Within PBE, TiBiFe2O6 [R3] (under 12 GPa pressure) is found to have a lattice parameter along the a axis of 5.253 Å, a c-axis length of 13.71 Å, a ρ_calc of 7.062 g/cc, a mean nearest-neighbour (NN) spacing of 1.975 Å, a smallest first-neighbour distance of iron of 1.946 Å and a maximum first-shell bond length around iron of 2.112 Å.

FePdNi2 [P4/mmm] was studied in EAM (force field), where its Hill shear modulus equals 52.35 GPa, its VRH Young's modulus equals 140.3 GPa, its second-order elastic constant C11 equals 182.4 GPa, its second-order elastic constant C12 equals 132.4 GPa, its second-order elastic constant C13 equals 127.2 GPa and its second-order elastic constant C33 equals 179.0 GPa.

Within WC, LiAg [P3m1] (+3% uniaxial strain along [11-20]) is found to have an electronic density of states near the Fermi level (within about 0.2 eV) of 0.327 states/eV per atom, an average Fermi velocity of 9.650 10⁵ m/s and a σ (uniaxial, tension positive) of 0.410 GPa.

Within PBE, GaAlNP [P3m1] (uniaxial strain ∥ [11-20]: -3%) is found to have a V/N of 15.7 A^3/atom.

Within PBE, BeCdSi2P4 [I-4] (under 16 GPa pressure) is found to have a lattice parameter along the a axis of 5.139 Å, a c-axis length of 10.06 Å, a ρ_calc of 3.768 g/cc, a mean nearest-neighbour (NN) spacing of 2.152 Å, a smallest first-neighbour distance of phosphorus of 2.087 Å and a maximum first-shell bond length around phosphorus of 2.406 Å.

Within PET-OMat-S (machine-learned potential), CuCoAl [Pmmm] is found to have an E_f of -0.03 eV atom⁻¹.

Within SCAN, ordered W0.25Mo0.75S2 [Pmm2] is found to have a m_h* (harmonic average over directions) of 0.715 m_e.

YNi2Ga2C [I4/mmm] was studied in SCAN, where its calculated band gap equals 0.00 eV.

Within WC, ScV2N2Br [P-6m2] is found to have an electronic density of states near the Fermi level (within about 0.2 eV) of 0.691 states/eV per atom.

Sr2Ge [P63/mmc] was studied in SevenNet-0 (machine-learned potential), where its Hill shear modulus equals 4.91 GPa, its VRH Young's modulus equals 13.94 GPa, its second-order elastic constant C11 equals 40.22 GPa, its second-order elastic constant C12 equals 39.27 GPa, its second-order elastic constant C13 equals 17.88 GPa and its second-order elastic constant C33 equals 38.25 GPa.

Within MACE-MPA-0 (machine-learned potential), YAg2 [I4/mmm] (shear strain of +2.25% between the [110] and [001] directions) is found to have a lowest Γ-point phonon frequency excluding acoustic modes (imaginary reported as negative) of 94.77 cm-1.

Within revTPSS, Ir [Im-3m] is found to have an electronic density of states near the Fermi level (within about 0.2 eV) of 2.407 states/eV per atom, a largest on-site spin moment of 0.002 μB and an energy relative to the face-centred cubic (fcc) structure of 658.8 meV atom⁻¹.

Within PBE, Nb4C2PS [P-6m2] is found to have a V/N of 13.7 A^3/atom.

Nb2CN [Imm2] (under biaxial strain of +3% in the (010) plane) was studied in PBE, where its electronic density of states near the Fermi level (within about 0.2 eV) equals 0.555 states/eV per atom, its average Fermi velocity equals 3.245 10⁵ m/s, its strain energy per atom equals 38.89 meV atom⁻¹ and its direction-averaged in-plane stress σ_ip (positive for tension) equals 17.67 GPa.

Within LDA, ordered In0.25Ga0.75N [P-4m2] (under biaxial strain of -1.2% in the (001) plane) is found to have a calculated minimum direct energy gap of 0.899 eV. In experiments on In0.25Ga0.75N (alloy, P63mc), the band gap is 2.55 eV (film, 105 nm, 295 K, optical transmission).

Cs2TaNbO6 [P4/mmm] was studied in LDA, where its E_f equals -2.72 eV atom⁻¹.